formula	symmetry	method	remark	cell volume per atom [Å³ per atom]	experiment
Ir5V	No. 65	PBEsol	-	13.8	-
MgRhCoSi	F-43m	MACE-MPA-0 (machine-learned potential)	-	12.7	-
Ca2NaNSe	No. 123	PBEsol	doubtful: it relaxed to a cell whose proportions differ from the given one's by over 8%	20.3	-
Sc6CuAuAl4	I4/mmm	HSE06	-	19.0	-
RbKGe2H6	Pm	GAM	-	19.4	-
MgCa2O3	No. 164	HSE06	-	12.3	-
zinc(II) sulfide	No. 8	PBEsol	-	19.2	ZnS (4-layer polytype, P63mc): volume = 19.81 Å³/atom (diffraction)
Na4BaAs2	R-3m	HSE06	-	27.0	-
WMoCrC3	Amm2	MS-B86bl	-	9.7	-
CoMg3In	P4/mmm	PBEsol	-	22.1	-
NiPd5	No. 123	r2SCAN	-	14.3	-
Cu2PbSr3O6	No. 5	MACE-MPA-0 (machine-learned potential)	-	15.1	-